Simulation summary

Formula & Symmetry & Method & Remark & Result & experimental value \\
\hline
Cl1 Li1 O4 & P$\bar{4}$3m, #215 & DFT-PBE & - & mean atomic volume 12.0 Å³/atom & Cl1 Li1 O4 (Pnma): volume 11.91 Å³/atom (173 K, diffraction) \\
Co1 Ge7 Y3 & Amm2, #38 & DFT-r2SCAN & - & mean atomic volume 19.3 Å³/atom & - \\
KZn2As4 & I4/mmm & DFT-r2SCAN & - & density ρ 4.47 g/cm3; E$_{coh}$ per atom 2.41 eV per atom; total density of states (TDOS) at E$_F$ 0.29 per eV per atom & - \\
Al1 Ge2 Y2 & Immm, #71 & DFT-r2SCAN & - & net spin moment 0.00 μ_B/atom & - \\
Ba1 Bi2 Ca2 & P$\bar{3}$m1, #164 & r2SCANh & - & computed minimum direct band gap 2.07 eV; computed band gap including spin-orbit coupling 1.45 eV; density ρ 5.18 g/cm3; energy above the convex hull of competing phases -38 meV atom⁻¹ & - \\
GdPd2Al3 & P6/mmm & DFT-r2SCAN & - & net spin moment 0.00 μ_B/atom & - \\
Eu2YAgSe4 & I4/mmm & DFT-r2SCAN & the magnetic order is undecided & net spin moment 1.75 μ_B/atom & - \\
Hf5NiOs4 & P4/mmm & DFT-r2SCAN & - & mean atomic volume 16.9 Å³/atom & - \\
Al1 Be1 C2 Lu1 & P3m1, #156 & DFT-r2SCAN & - & density ρ 7.04 g/cm3; E$_{coh}$ per atom 5.89 eV per atom & - \\
cubic Rb$_2$TeBr$_6$ & - & AFQMC on cohesion (with the RPA's size correction) & - & E$_{coh}$ (AFQMC) 2.56 eV per atom; correlation share of E$_{coh}$ 50 % & - \\
F6 Sb1 Tl1 & R$\bar{3}$m, #166 & DFT-r2SCAN & - & density ρ 5.46 g/cm3; energy above the convex hull of competing phases 6 meV atom⁻¹; E$_{coh}$ per atom 3.71 eV per atom & - \\
F6 K1 Ta1 & F$\bar{4}$3m, #216 & DFT-HSE06 & - & computed minimum direct band gap 8.65 eV & - \\
Be1 O4 P1 Rb1 & F$\bar{4}$3m, #216 & DFT-HSE06 & - & computed band-gap energy 7.00 eV & - \\
Co2 K1 O4 Sr1 & I$\bar{4}$, #82 & r2SCAN+U & - & mean atomic volume 14.2 Å³/atom & - \\
ScZr6In & Pmmn & DFT-r2SCAN & - & formation energy from the elements -0.14 eV per atom & - \\
Br1 O6 Sc1 Ta2 & Cmcm, #63 & r2SCAN+rVV10 & - & mean atomic volume 15.0 Å³/atom & - \\